{"compound": "rhombohedral InKC2O6", "space_group": "R-3, rhombohedral", "system": "+1.6% biaxial strain in the (0001) plane, other dimensions held", "method": "TM", "energy relative to the unstrained cell [meV/atom]": 2.679, "mean in-plane stress, positive in tension [GPa]": 2.585}
{"compound": "tetragonal Ni2PdCoN", "space_group": "P4/mmm, tetragonal", "method": "PBEsol+SOC", "remark": "not the ground state", "magnetic moment [μB/atom]": 0.00}
{"compound": "osbornite (titanium nitride)", "system": "-2% biaxial strain in the (111) plane", "method": "MEAM (force field)", "volume [Å³/atom]": 9.3, "measured": "unstrained TiN (Fm-3m): volume 9.49 Å³/atom (diffraction)"}
{"compound": "rhombohedral Al3ScN4", "space_group": "R3m, rhombohedral", "method": "PBE0-1/3", "theoretical band gap [eV]": 5.55}
{"compound": "rhombohedral Al2Ga2P3Sb", "space_group": "R3m, rhombohedral", "system": "+4.5% shear strain between [0001] and [1-100]", "method": "GFN1-xTB (tight binding)", "energy relative to the unstrained cell [meV/atom]": 4.069, "shear stress [GPa]": 1.292}
{"compound": "orthorhombic AlZnMn4", "space_group": "Cmmm, orthorhombic", "method": "r2SCAN", "remark": "without LO-TO splitting", "highest zone-center phonon [cm-1]": 368}
{"compound": "tetragonal Sn4NiPd", "space_group": "P4/mmm, tetragonal", "method": "MACE-MPA-0 (machine-learned potential)", "lowest optical phonon at the zone centre (negative if imaginary) [cm⁻¹]": 60.10}
{"compound": "tetragonal germanium carbide", "space_group": "P42/mnm, tetragonal", "method": "SOGGA11", "static dielectric constant": 11.7}
{"compound": "Y2O2BrI", "space_group": "P4mm", "system": "+2.25% shear strain between [110] and [001]", "method": "HSE06+D3", "theoretical band gap [eV]": 4.51}
{"compound": "trigonal Li6AsP", "space_group": "P-3m1, trigonal", "system": "2 + 2 superlattice", "method": "PBEsol", "electron effective mass [m_e]": 0.28}
{"compound": "orthorhombic ZrSi2C3", "space_group": "Imm2, orthorhombic", "method": "HSE06", "volume [Å³/atom]": 12.1}
{"compound": "orthorhombic Mo2Ta", "space_group": "Cmcm, orthorhombic", "method": "r2SCAN", "remark": "without LO-TO splitting", "highest zone-center phonon [cm-1]": 248}